DFT results

With PBE+D3(BJ), we obtain for Se [C2/m] a density ρ of 5.973 g/cm3, a mean nearest-neighbor separation of 2.665 Å, a lattice parameter a of 6.726 Å, a lattice parameter b of 3.790 Å, a unit cell dimension c of 5.169 Å and a β (conventional cell) of 91.24 degrees. Measurements on Se (metallic, P3121) find a density of 4.79 g/cm³ (298 K). Calculations on TiZr4O10 [#139] with GGA-PBEsol yield a density ρ of 6.028 g/cm3, a mean nearest-neighbor separation of 2.166 Å, a lattice parameter a of 3.547 Å, a unit cell dimension c of 25.09 Å and a Ti-site bond length averaged over the 8 nearest neighbours of 2.133 Å. Calculations on PdHgP4 [Pc] with GGA-PBEsol yield a density ρ of 6.601 g/cm3, a mean nearest-neighbor separation of 2.287 Å, a lattice parameter a of 6.091 Å, a lattice parameter b of 4.975 Å, a unit cell dimension c of 7.778 Å and a β (conventional cell) of 113.1 degrees. Calculations on Cs2Pb2Cl3Br3 [#115] with GGA-PBE yield a density ρ of 4.189 g/cm3, a mean nearest-neighbor separation of 3.156 Å, a lattice parameter a of 5.885 Å, a unit cell dimension c of 11.75 Å and a Pb-site bond length averaged over the 6 nearest neighbours of 2.941 Å. Calculations on rock-salt ScN [#225] (+1.2% biaxial strain in the (001) plane) with GGA-PBE yield a density ρ of 4.206 g/cm3, a mean nearest-neighbor separation of 2.239 Å, a shortest Sc–neighbor distance in the first coordination shell of 2.239 Å, a maximum first-shell Sc–neighbour separation r_max of 2.280 Å and an out-of-plane strain normal to (001) of -0.622 %. Measurements on unstrained ScN (cubic, Fm-3m) find a density of 4.21 g/cm³ (theoretical density). Calculations on In2Au3Sn2 [#12] with GGA-PBE yield a density ρ of 10.32 g/cm3, a mean nearest-neighbor separation of 2.866 Å, a lattice parameter a of 6.518 Å, a lattice parameter b of 3.883 Å, a unit cell dimension c of 13.65 Å and a β (conventional cell) of 99.86 degrees. With GGA-PBE, we obtain for CaSn [#63] a density ρ of 4.286 g/cm3, a mean nearest-neighbor separation of 3.111 Å, a lattice parameter a of 4.820 Å, a lattice parameter b of 11.62 Å, a unit cell dimension c of 4.395 Å and a Sn-site bond length averaged over the 2 nearest neighbours of 2.960 Å. When CaSn (Cmcm) is measured, a = 4.81, b = 11.54, c = 4.35 Å (base-centered orthorhombic Cmcm, single crystal, single-crystal X-ray diffraction, on the paper's own axes). Calculations on Ga2Al4SbAs5 [#156] with GGA-PBEsol yield a density ρ of 4.309 g/cm3, a mean nearest-neighbor separation of 2.478 Å, a lattice parameter a of 4.058 Å, a unit cell dimension c of 20.09 Å and a Sb-site bond length averaged over the 4 nearest neighbours of 2.604 Å. With GGA-PBEsol, we obtain for SbGaAl6N8 [#6] a density ρ of 4.263 g/cm3, a mean nearest-neighbor separation of 1.909 Å, a lattice parameter a of 5.526 Å, a lattice parameter b of 3.131 Å, a unit cell dimension c of 10.48 Å and a β (conventional cell) of 92.18 degrees. Calculations on InGa2N2Sb [Imm2] with GGA-PBEsol yield a density ρ of 6.622 g/cm3, a mean nearest-neighbor separation of 2.145 Å, a lattice parameter a of 3.226 Å, a lattice parameter b of 12.10 Å, a unit cell dimension c of 5.191 Å and a N-site bond length averaged over the 4 nearest neighbours of 2.051 Å. Calculations on cubic perovskite CsCaF3 [#221] (-2% biaxial strain in the (001) plane) with GGA-PBEsol yield a density ρ of 4.357 g/cm3, a mean nearest-neighbor separation of 2.394 Å, a shortest Ca–neighbor distance in the first coordination shell of 2.198 Å, a maximum first-shell Ca–neighbour separation r_max of 2.267 Å and an out-of-plane strain normal to (001) of 1.063 %. With GGA-PBE, we obtain for GaAl2BP4 [#6] a density ρ of 2.921 g/cm3, a mean nearest-neighbor separation of 2.189 Å, a lattice parameter a of 6.126 Å, a lattice parameter b of 3.685 Å, a unit cell dimension c of 6.506 Å and a β (conventional cell) of 90.03 degrees. With GGA-PBEsol, we obtain for MgCu2-type ZrV2 a density ρ of 6.721 g/cm3, a mean nearest-neighbor separation of 2.712 Å, a lattice parameter a of 7.254 Å and a V-site bond length averaged over the 6 nearest neighbours of 2.565 Å. In the lab, it shows a density of 6.4 g/cm³ and a = 7.45 Å (C15). With GGA-PBE, we obtain for Mg [R-3m] a density ρ of 1.761 g/cm3, a mean nearest-neighbor separation of 3.184 Å, a lattice parameter a of 3.184 Å, a unit cell dimension c of 23.50 Å and a shortest Mg–X distance (X any atom) of 3.184 Å. Measurements on Mg (hex, P63/mmc) find a density of 1.74 g/cm³. Calculations on LaNbO4 [#115] with GGA-PBEsol yield a density ρ of 6.632 g/cm3, a mean nearest-neighbor separation of 2.152 Å, a lattice parameter a of 3.606 Å, a unit cell dimension c of 5.695 Å and a La-site bond length averaged over the 4 nearest neighbours of 2.279 Å. Measurements on LaNbO4 (monoclinic, C2/c) find a density of 5.906 g/cm³ (powder, X-ray density, XRD unit cell). Calculations on β-SnTe with GGA-PBEsol yield a density ρ of 6.579 g/cm3, a mean nearest-neighbor separation of 3.144 Å, a lattice parameter a of 6.289 Å and a Sn-site bond length averaged over the 6 nearest neighbours of 3.144 Å. In the lab, SnTe (Fm-3m) shows a density of 6.48 g/cm³ and a = 6.313 Å (300 K). With GGA-PBEsol, we obtain for Sn3Si4Ge7 [R3m] (R3m order with 14% unlike pairs) a density ρ of 4.781 g/cm3, a mean nearest-neighbor separation of 2.466 Å, a lattice parameter a of 4.088 Å and a unit cell dimension c of 70.31 Å. Calculations on Y5Si3B [#193] with GGA-PBE yield a density ρ of 4.455 g/cm3, a mean nearest-neighbor separation of 2.824 Å, a lattice parameter a of 8.551 Å, a unit cell dimension c of 6.352 Å and a B-site bond length averaged over the 6 nearest neighbours of 2.592 Å. Calculations on Ag4I3Cl [#221] with GGA-PBE yield a density ρ of 6.353 g/cm3, a mean nearest-neighbor separation of 3.025 Å, a lattice parameter a of 6.051 Å and an Ag-site bond length averaged over the 6 nearest neighbours of 3.025 Å. Calculations on GaPb3 [#225] with GGA-PBE yield a density ρ of 9.726 g/cm3, a mean nearest-neighbor separation of 3.372 Å, a lattice parameter a of 7.787 Å and a Ga-site bond length averaged over the 8 nearest neighbours of 3.372 Å. Calculations on CdHfO3 [#161] with GGA-PBEsol yield a density ρ of 8.888 g/cm3, a mean nearest-neighbor separation of 2.082 Å, a lattice parameter a of 5.524 Å and a Hf-site bond length averaged over the 6 nearest neighbours of 2.090 Å. Calculations on IrCu2NiAl4 [#25] with GGA-PBEsol yield a density ρ of 7.885 g/cm3, a mean nearest-neighbor separation of 2.519 Å, a lattice parameter a of 2.937 Å, a lattice parameter b of 4.167 Å, a unit cell dimension c of 8.362 Å and a Cu-site bond length averaged over the 14 nearest neighbours of 2.723 Å. Calculations on umangite (Cu3Se2) with GGA-PBEsol yield a density ρ of 6.867 g/cm3, a mean nearest-neighbor separation of 2.420 Å, a lattice parameter a of 6.238 Å, a unit cell dimension c of 4.333 Å and a mean first-shell distance ⟨R⟩ for the Cu site of 2.514 Å. Experimentally, Cu3Se2 (P-421m) has a density of 6.604 g/cm³ (umangite, X-ray density) and a = 6.402, c = 4.276 Å (umangite, tetragonal). Calculations on MoCo2Al [#225] (-1.5% uniaxial strain along [001]) with DFT-LDA yield a density ρ of 8.360 g/cm3, a mean nearest-neighbor separation of 2.495 Å, a shortest Al–neighbor distance in the first coordination shell of 2.495 Å, a maximum first-shell Al–neighbour separation r_max of 2.495 Å and an avg. transverse strain εT of 0.749 %.